Simulation summary

TiReFeIr [P4mm], on the lattice of TiReFeCo
functional: DFT (LDA)
total magnetic moment per atom: 0.32 μB per atom

NbV3O8 [Cmmm]
functional: DFT (r2SCAN)
total magnetic moment per atom: 0.33 μB per atom

orthorhombic K2VF7 [Pmmn]
functional: PBE+U
total magnetic moment per atom: 0.00 μB per atom

monoclinic FeMnB8 [P2/m]
functional: DFT-PBEsol
total magnetic moment per atom: 0.04 μB per atom

rhombohedral Mn2NF [R-3m]
functional: DFT-PBEsol
remark: not the ground state
total magnetic moment per atom: 1.46 μB per atom

rhombohedral Rb4CaNi3F12 [R-3m]
functional: DFT (r2SCAN)
total magnetic moment per atom: 0.30 μB per atom

HfVO4 [Pc]
functional: DFT-PBEsol
total magnetic moment per atom: 0.17 μB per atom

orthorhombic Mg3CoSi2O8 [Imma]
functional: DFT (r2SCAN)
total magnetic moment per atom: 0.21 μB per atom

orthorhombic FeCoPtNi [Pmmm]
functional: DFT (LDA)
total magnetic moment per atom: 1.34 μB per atom
expt.: Fe0.25Co0.25Ni0.25Pt0.25 (alloy, Fm-3m): saturation moment per atom 1.456 μB (50 K, isothermal magnetization curve)

tetragonal CaEuTi2O6 [I-42m]
functional: AM05+U
total magnetic moment per atom: 0.70 μB per atom

FeCo2Si [Fm-3m]
functional: DFT (r2SCAN)
total magnetic moment per atom: 1.49 μB per atom
expt.: saturation moment per atom 1.5 μB (L2_1, 5 K, bulk, prepared at 1000 C)

triclinic BaP2Cr2O8 [P1]
functional: DFT (r2SCAN)
total magnetic moment per atom: 0.61 μB per atom

siderite (FeCO3) [R-3c], +2% biaxial strain in the (11-20) plane, other dimensions held
functional: DFT-PBEsol
total magnetic moment per atom: 0.80 μB per atom

trigonal Ge2V2Te5 [P-3m1], -0.5% biaxial strain in the (0001) plane
functional: rVV10
total magnetic moment per atom: 0.45 μB per atom

K3Mn2SbO6 [C2/m]
functional: PBE+U
total magnetic moment per atom: 0.00 μB per atom

CdCl2-type NiCl2, at 1.5 GPa
functional: DFT-PBEsol
total magnetic moment per atom: 0.67 μB per atom

orthorhombic SrV6O16 [Amm2]
functional: DFT (r2SCAN)
total magnetic moment per atom: 0.00 μB per atom

orthorhombic KNiTlF6 [Imma]
functional: DFT (r2SCAN)
total magnetic moment per atom: 0.00 μB per atom

orthorhombic La3FeAl2O9 [Cmmm], +3% biaxial strain in the (001) plane
functional: DFT-PBEsol
total magnetic moment per atom: 0.26 μB per atom

monoclinic CoNi2RuSi4 [Pm], at 6 GPa
functional: DFT (LDA)
total magnetic moment per atom: 0.00 μB per atom

tetragonal CsK3V2F12 [P-4m2]
functional: DFT (r2SCAN)
total magnetic moment per atom: 0.11 μB per atom

orthorhombic CsRbVO3 [Cmce]
functional: DFT (r2SCAN)
total magnetic moment per atom: 0.00 μB per atom

trigonal CoRu2Ni [P3m1]
functional: DFT (LDA)
total magnetic moment per atom: 0.40 μB per atom

cubic LaFeO3
functional: LAK
total magnetic moment per atom: 0.97 μB per atom
expt.: LaFeO3 (orthorhombic perovskite, Pnma): saturation moment per atom 0.0088 μB (single crystal, in a saturating field, weak ferromagnetic moment of canted antiferromagnet)

triclinic SrCo2As2O8 [P-1]
functional: DFT (r2SCAN)
total magnetic moment per atom: 0.00 μB per atom

cubic Co4N [Pm-3m], +0.8% uniaxial strain along [111]
functional: DFT-PBEsol
total magnetic moment per atom: 1.23 μB per atom

cubic NbCo3 [Pm-3m], on the lattice of NbRu3
functional: DFT-PBE
total magnetic moment per atom: 0.45 μB per atom
expt.: unstrained NbCo3 (C15, Fd-3m): saturation moment per atom 0.128 μB

AgCoSn2O6 [C222]
functional: PBE+U
total magnetic moment per atom: 0.00 μB per atom

alpha-MnTe, -2% biaxial strain in the (0001) plane
functional: DFT (LDA)
total magnetic moment per atom: 0.00 μB per atom

trigonal ErAl2Ge2 [P-3m1]
functional: DFT (r2SCAN)
total magnetic moment per atom: 0.50 μB per atom

tetragonal Pb2HfRuO6 [I4/m]
functional: HSE03
total magnetic moment per atom: 0.20 μB per atom

rhombohedral NiF2 [R-3m], at 3 GPa
functional: rev-vdW-DF2
total magnetic moment per atom: 0.67 μB per atom